Computed values

compound & space group & system & method & remark & result & expt. \\
\hline
Ti$_{3}$SrBa$_{2}$O$_{9}$ & Amm2 & biaxial ε$_{∥}$ = +0.8%, (001) plane & rigid-ion Morse (force field) & doubtful & E(ε) − E(0) 1.721 meV per atom; half-trace of the in-plane stress tensor (compression negative) 2.701 GPa & - \\
SnMg & R-3m & - & PET-OMat-S (machine-learned potential) & doubtful: it relaxed to a cell whose proportions differ from the given one's by over 8% & V/N 25 A^3/atom & - \\
Cs4Fe3NiF12 & Im-3m & - & PBE+U & - & maximum spin magnetic moment on a single atom 3.790 Bohr magnetons & - \\
Mg3Sb2P4 & P-43m & - & MACE-MPA-0 (machine-learned potential) & - & V/N 26 A^3/atom & - \\
ScY2AlN4 & P4mm & - & DFT (PBE) & - & calculated density 4.974 g/cm³; average nearest-neighbour interatomic distance 2.132 Å; a-axis length 3.342 Å; lattice parameter c 9.136 Å; average distance from the Y site to its 6 nearest neighbors 2.394 Å & - \\
In2GaP3 & Imm2 & on the lattice of In2GaAs3 & PET-OMat-S (machine-learned potential) & - & incompressibility 33 GPa & - \\
WO$_{2}$ & R3m & - & rev-vdW-DF2 & - & V/N 11 A^3/atom & WO2 (P21/c): volume 11.09 Å³/atom (diffraction) \\
RuAgK$_{2}$F$_{6}$ & Fm-3m & - & DFT-LDA & - & density of states N(E) averaged over approximately E$_{F}$ ± 0.2 eV 0.759 states/eV per atom; spin polarization near E$_{F}$ -99.95 %; maximum spin magnetic moment on a single atom 0.796 Bohr magnetons & - \\
Cr & Im-3m & - & DFT (PBE) & doubtful & a-axis length 2.846 Å; calculated density 7.492 g/cm³; average nearest-neighbour interatomic distance 2.465 Å & a = 2.88 Å, density 7.14 g/cm³ (bcc, polycrystal, 293 K) \\
SnPbSSe & Amm2 & - & PET-OMat-S (machine-learned potential) & - & V/N 28 A^3/atom & - \\
FeLi$_{2}$Te$_{2}$ & P-4m2 & (001)-layered antiferromagnetic order & DFT (PBE) & - & a-axis length 4.398 Å; lattice parameter c 6.633 Å; calculated density 4.206 g/cm³; average nearest-neighbour interatomic distance 2.722 Å & - \\
Ti$_{2}$SnHfO$_{8}$ & P2 & - & DFT (PBE) & - & ΔE$_{f}$ -2.8 eV per atom & - \\
GeSb2Te4 & - & sheet & PW91 & doubtful & EA 4.3 eV & - \\
WMo & Cmmm & - & DFT (PBEsol) & - & density of states N(E) averaged over approximately E$_{F}$ ± 0.2 eV 0.532 states/eV per atom; average electron speed at the Fermi level 7.770 10⁵ m/s & - \\
Al$_{3}$B$_{3}$N$_{5}$As & Amm2 & - & rev-vdW-DF2 & doubtful & directional harmonic mean hole mass ⟨1/m$_{h}$*⟩⁻¹ 1.194 m_0 & - \\
CdHgS2 & P4/mmm & on the lattice of MgHgS2 & PET-MAD-S 1.6 (machine-learned potential) & - & VRH shear modulus G 32.52 GPa; Young's modulus (Voigt–Reuss–Hill average) 87.33 GPa; second-order elastic constant C$_{11}$ 140.7 GPa; second-order elastic constant C$_{12}$ 77.18 GPa; second-order elastic constant C$_{13}$ 66.76 GPa; second-order elastic constant C$_{33}$ 130.9 GPa & - \\
defect chalcopyrite Ga$_{2}$HgSe$_{4}$ & - & biaxial ε$_{∥}$ = -2%, (001) plane & DFT (PBEsol) & - & V/N 25 A^3/atom & - \\
ordered Ba$_{0.5}$Sr$_{0.5}$TiO$_{3}$ & Imm2 & (010) plane strained biaxially by +3.6%, remaining dimensions unchanged & rigid-ion Morse (force field) & doubtful & E(ε) − E(0) 32.62 meV per atom; half-trace of the in-plane stress tensor (compression negative) 10.58 GPa & - \\
LuGa2AlO6 & R3 & - & MACE-MPA-0 (machine-learned potential) & without LO-TO splitting & highest-frequency Γ mode without LO–TO splitting 648 cm-1 & - \\
Co$_{4}$VTa & F-43m & -3.6% uniaxial deformation along [001] & DFT (PBEsol) & - & density of states N(E) averaged over approximately E$_{F}$ ± 0.2 eV 1.724 states/eV per atom; spin polarization near E$_{F}$ -2.13 %; maximum spin magnetic moment on a single atom 0.096 Bohr magnetons; uniaxial normal stress (compression negative) -10.81 GPa & - \\
GaAl2PAs2 & P3m1 & -1.5% uniaxial strain along [0001] & r2SCAN meta-GGA & - & V/N 22 A^3/atom & - \\
rock-salt ZrC & Fm-3m & - & PET-OMat-S (machine-learned potential) & - & ΔE$_{f}$ -0.9 eV per atom & formation enthalpy -47.7 kcal/mol (298 K) \\
ordered Mg$_{0.5}$Hg$_{0.5}$S & R3m & -1.6% uniaxial deformation along [11-20] & HSE06@PBE & - & computed band gap 1.7 eV & - \\
InSbS$_{3}$ & - & ultrathin sheet, fixed BiSbS$_{3}$ cell & DFT (PBEsol) & - & ionisation energy 6.1 eV & - \\
BaPd2Sb2 & P4/mmm & - & DFT (PBEsol) & - & calculated density 7.993 g/cm³; average nearest-neighbour interatomic distance 2.868 Å; a-axis length 4.498 Å; lattice parameter c 6.097 Å; average distance from the Sb site to its 6 nearest neighbors 2.816 Å & - \\
LiPtIn2 & Fm-3m & - & DFT (PBEsol) & - & density of states N(E) averaged over approximately E$_{F}$ ± 0.2 eV 0.254 states/eV per atom; average electron speed at the Fermi level 10.78 10⁵ m/s & - \\
Cs$_{4}$Si$_{3}$Se$_{3}$ & Fmm2 & - & LAK & - & density of states N(E) averaged over approximately E$_{F}$ ± 0.2 eV 0.274 states/eV per atom & - \\
InAu2La & Fm-3m, #225 & in the TbAu2In lattice & DFT (PBEsol) & - & average nearest-neighbour interatomic distance 2.987 Å; average distance from the La site to its 8 nearest neighbors 2.987 Å & - \\
Ge$_{2}$SbGaTe$_{5}$ & P3m1 & - & DFT (PBE) & doubtful: it includes the strain energy of another functional's geometry & ΔE$_{f}$ -0.1 eV per atom & - \\
CaAs2O6 & P-31m & - & WC & doubtful & directional harmonic mean hole mass ⟨1/m$_{h}$*⟩⁻¹ 3.393 m_0 & - \\
SrCaRu2O6 & P4/mmm & - & SCAN & - & maximum spin magnetic moment on a single atom 1.417 Bohr magnetons & - \\
Sb$_{2}$Te$_{3}$ & R-3m & (0001) plane strained biaxially by +2%, remaining dimensions unchanged & PBE+D3(BJ) & - & E(ε) − E(0) 7.551 meV per atom; half-trace of the in-plane stress tensor (compression negative) 1.862 GPa & - \\